Na₄O(N₃)₂ in Cmce, No. 64 | r2SCAN | volume per atom 14.6 Å³ per atom
Li₃AgF₅ in R-3c, No. 167 | r2SCAN | volume per atom 10.5 Å³ per atom
α-NaFeO2-type SrHfN₂ in R-3m, No. 166 | PBE | volume per atom 14.5 Å³ per atom
TlAuSe2 in P21/c | r²SCAN+rVV10 | volume per atom 26.9 Å³ per atom
Ba₂(SeO₃)(SeO₄) in P2₁/m, No. 11 | r²SCANh | volume per atom 16.7 Å³ per atom
K₃BiS₄ in I-43m, No. 217 | PBE | volume per atom 30.8 Å³ per atom
Cs2PdI2Cl4 in I4/mmm | HSE06 | volume per atom 35.0 Å³ per atom [measured: volume 33.15 Å³/atom (diffraction)]
CsFeO₂ in P2₁2₁2₁, No. 19 | r²SCAN+rVV10 | volume per atom 18.1 Å³ per atom
α-MoB | PBE | volume per atom 10.4 Å³ per atom [measured: volume 10.23 Å³/atom (diffraction)]
Hg7Te3 in Cmc21, no spin | r2SCAN | volume per atom 33.2 Å³ per atom
Na₂ZnCl₄ in Pnma, No. 62 | r2SCAN | volume per atom 25.0 Å³ per atom
NaReOCl₄ in P1, No. 1 | r²SCAN+rVV10 | volume per atom 22.6 Å³ per atom
KNi₂Te₂ in I4/mmm, No. 139 | LDA | volume per atom 21.8 Å³ per atom
Cs₃Ag₃As₂ in R-3m, No. 166 | PBE | volume per atom 34.7 Å³ per atom
MnAu₂ in I4/mmm, No. 139 | r2SCAN | volume per atom 16.7 Å³ per atom
Ni₂Sc₃B₂N₃ in I4/mmm, No. 139 | r2SCAN | volume per atom 10.3 Å³ per atom